compound; space group; system; method; remark; result; measured
tetragonal FeTa5 (101); No. 123; 9.1 Å film; HSE06; -; computed band gap E_g 0.00 eV; -
orthorhombic NiCoZrHf; No. 38; -; r²SCAN; -; cell volume per atom 16.0 Å^3/atom; -
monoclinic Cu3AuPd (001); No. 15; 4.3 Å film; PBEsol; -; WF 5.16 eV; -
tetragonal CuRuNb; No. 107; hafnium substitutional on niobium, 1 in 9; r2SCAN+SOC; -; substitution energy -0.77 eV; -
BaAl4O7; C2/c; -; PBEsol; -; formation energy -3.07 eV atom⁻¹; -
trigonal HgCdMg2Te4 (11-20); No. 156; 9.2 Å film; HISS; doubtful: it includes the strain energy of another functional's geometry; E_surf 0.26 J m-2; -
hexagonal ordered ScSe0.5S0.5 (11-20); No. 194; 3.7 Å film; PBEsol; -; WF 3.87 eV; -
Pt2Sn5; -; (10-11) film, about 8 Å thick, with Pb for the outermost Sn; PBEsol; -; near-Fermi-level density of states (DOS, window half-width ≈ 0.2 eV) 0.410 states/eV per atom; -
tetragonal AuCaF4; No. 140; neutral gold vacancy, 24-atom cell, from the pure elements; PET-MAD-S 1.6 (machine-learned potential); -; formation enthalpy 0.43 eV; -
rhombohedral ordered GaP0.75As0.25; No. 160; cadmium substitutional on gallium (site 6 of 8), 1 in 24; r2SCAN+rVV10; -; substitution energy 1.59 eV; -
CaSnO3; R-3; Ti substituting for Sn, 1 in 8; HSE06; -; substitution energy -4.44 eV; -
tetragonal AlSc2YC; No. 123; -; LDA; -; near-Fermi-level density of states (DOS, window half-width ≈ 0.4 eV) 0.498 states/eV per atom; -
trigonal InAuNi2Sb (11-20); No. 156; 8.5 Å film; HSE06; -; computed band gap E_g 0.00 eV; -
trigonal MnRaTeO6; No. 149; neutral argon in an interstitial position, 27-atom cell, from the pure elements; revTPSS; doubtful: it includes the strain energy of another functional's geometry; formation enthalpy 2.28 eV; -
orthorhombic Al2In3P2As3 (100); No. 44; 8.2 Å film; LDA; -; electron affinity (EA) 4.12 eV; -
half-Heusler BiPdGd (110); -; 11.8 Å film; HSE06; -; computed band gap E_g 0.00 eV; bulk BiPdGd (F-43m): band gap 0.07 eV (polycrystal, thermal activation of resistivity above room temperature)
tetragonal GaCaBa (101); No. 129; 8.6 Å film; PBEsol; -; E_surf 0.52 J m-2; -
tetragonal AgRaLiAs2; No. 119; lead substitutional on arsenic, 1 in 10; r²SCAN; -; substitution energy 1.06 eV; -
orthorhombic Sn2CoCe2La4; No. 38; -; PBEsol; -; formation energy -0.34 eV atom⁻¹; -
LaAuCu2; R3m; (11-20) surface, 6.4 Å film; optPBE-vdW; -; WF 3.65 eV; -
tetragonal CaSrGe (100); No. 129; 22.0 Å film; r²SCAN; -; E_surf 0.68 J m-2; -
Ca3Ni3Ga8; P-1; Zn substituting for Ga (7-fold site), 1 in 16; HSE06; -; substitution energy 0.39 eV; -
tetragonal Al4MgLi3; No. 115; -; PBEsol; -; near-Fermi-level density of states (DOS, window half-width ≈ 0.4 eV) 0.333 states/eV per atom; -
BaScCuSe3; Cmcm; Bi substituting for Se (6-fold site), 1 in 18; HSE06; -; "computed largest energy gap near the Fermi level 0.945 eV; computed HOMO-LUMO gap 0.000 eV"; -